NiSb2 (space group Pa-3) by r2SCAN meta-GGA → V/N 20.6 A^3/atom [expt.: NiSb2 (Pnnm): volume = 20.95 Å³/atom (diffraction)]
IrIBr2 (space group C2) by rVV10 → V/N 29.5 A^3/atom
RuCo4Si5 (space group Cmmm) by GGA-PBEsol → V/N 10.9 A^3/atom
Ti4NbCo5 (space group P4/mmm) by GGA-PBEsol → V/N 12.8 A^3/atom
Pt5PdCo5Ni (space group Cm) by GGA-PBEsol → V/N 12.9 A^3/atom
Na4MgGe2Se6 (space group C2) by GGA-PBEsol → V/N 23.9 A^3/atom
MgSnN2 (space group I-42d) by MACE-MPA-0+D3(BJ) (machine-learned potential) → V/N 14.1 A^3/atom
CsLiHgSe2 (space group I-4m2) by r2SCAN meta-GGA → V/N 29.0 A^3/atom
Mg2TaPt3 (space group P4/mmm) by MACE-MPA-0 (machine-learned potential) → V/N 16.0 A^3/atom
PdCuZnAl (space group F-43m) by PET-OMat-S (machine-learned potential) → V/N 13.9 A^3/atom
FrNa2LiCu2P2 (space group C2/m) by PET-MAD-S 1.6 (machine-learned potential) → V/N 24.9 A^3/atom
BaIr8P4 (space group I4/m) by PET-OMat-S (machine-learned potential) → V/N 16.9 A^3/atom
BiNbO4 (space group I41/a) by r²SCAN+rVV10 → V/N 13.2 A^3/atom [expt.: BiNbO4 (P-1): volume = 13.55 Å³/atom (diffraction)]
Hf2TiN2O3 (space group Amm2) by MACE-MPA-0+D3(BJ) (machine-learned potential) → V/N 13.2 A^3/atom
ZnCdGe2N4 (space group Pc) by r2SCAN meta-GGA → V/N 12.3 A^3/atom
Sr3Cd2P4 (space group C2/m) by r2SCAN meta-GGA → V/N 24.9 A^3/atom
Sc6Bi2SbSe3 (space group C2/m) by GGA-PBEsol → V/N 22.4 A^3/atom
Sc2MnRh3 (space group Cmmm) by MACE-MPA-0 (machine-learned potential) → V/N 15.7 A^3/atom
GeSi5 (space group Pmn21) by r2SCAN meta-GGA → V/N 20.5 A^3/atom
Rh4Ni (space group I4/mmm) by r2SCAN meta-GGA → V/N 13.1 A^3/atom
Pb4SO7 (space group R3) by GGA-PBEsol → V/N 13.8 A^3/atom
Ti3Ru (space group Immm) by r2SCAN meta-GGA → V/N 15.7 A^3/atom
Ti3VC3N (space group Cm) by r2SCAN meta-GGA → V/N 9.6 A^3/atom
Al9Ni4Pt2 (space group R3) by GGA-PBEsol → V/N 14.3 A^3/atom